Simulation summary

## ordered Al1.5Ga0.5O3 in R-3
GGA-PBE results
unit cell dimension a: 4.929 Å
cell length c: 13.69 Å

## LiMgVO4 in Cmcm, nitrogen replacing oxygen (4-fold site), 1 in 16
GGA-PBE results
unit cell dimension a: 5.722 Å
cell parameter along the b axis: 8.688 Å
cell length c: 6.297 Å
mean separation between the doped site and its nearest neighbour (NN): 1.809 Å
lattice volume change on a per-atom basis: 1.185 %

## GaAlO3 in R3c
GGA-PBEsol results
unit cell dimension a: 4.890 Å
cell length c: 13.20 Å

## ordered Al0.5Ga0.5P0.5As0.25Sb0.25 in Cm
GGA-PBEsol results
unit cell dimension a: 13.33 Å
cell parameter along the b axis: 4.016 Å
cell length c: 6.947 Å
D_calc: 4.101 g/cm^3
average nearest-neighbor distance: 2.409 Å
lattice angle β of the conventional cell: 100.1 °

## Li3As in Fm-3m
GGA-PBE results
unit cell dimension a: 6.154 Å
D_calc: 2.728 g/cm^3
average nearest-neighbor distance: 2.665 Å
minimum distance between any two atoms: 2.665 Å
measured: a = 6.214 Å (powder X-ray diffraction); Li3As (Na3As type, P63/mmc): density = 2.42 g/cm³

## ordered MgGe0.5Si0.5N2 in P21
r²SCAN results
unit cell dimension a: 5.387 Å
cell parameter along the b axis: 5.067 Å
cell length c: 6.535 Å
D_calc: 3.823 g/cm^3
average nearest-neighbor distance: 1.849 Å
lattice angle β of the conventional cell: 90.12 °

## MgHfTiO5 in C2/m, zirconium replacing hafnium, 1 in 6
GGA-PBEsol results
unit cell dimension a: 10.01 Å
cell parameter along the b axis: 3.848 Å
cell length c: 10.16 Å
mean dopant–neighbour distance over the 6 closest atoms: 2.085 Å
lattice volume change on a per-atom basis: 0.202 %

## ordered W0.75Mo0.25N in P-6m2, carbon replacing nitrogen (next to 6 W), 1 in 12
r²SCAN results
unit cell dimension a: 5.741 Å
cell length c: 2.869 Å
mean dopant–neighbour distance over the 6 closest atoms: 2.186 Å
lattice volume change on a per-atom basis: 0.060 %

## Ga2AlN2P in Cm
GGA-PBE results
unit cell dimension a: 12.80 Å
cell parameter along the b axis: 3.400 Å
cell length c: 8.143 Å
D_calc: 4.399 g/cm^3
average nearest-neighbor distance: 2.021 Å
lattice angle β of the conventional cell: 106.1 °

## TaPtS3Se in P3m1
PBE+D3(BJ) results
unit cell dimension a: 6.957 Å
cell length c: 10.97 Å

## PtNi3Al4 in P4/mmm, gallium replacing nickel (site 1 of 2), 1 in 12
GGA-PBE results
unit cell dimension a: 2.932 Å
cell length c: 12.14 Å
mean dopant–neighbour distance over the 8 closest atoms: 2.638 Å
lattice volume change on a per-atom basis: 2.128 %

## Sn in P63/mmc, P substituting for Sn (site 1 of 2), 3.12% P
GGA-PBEsol results
unit cell dimension a: 4.601 Å
cell length c: 14.96 Å
mean dopant–neighbour distance over the 4 closest atoms: 2.670 Å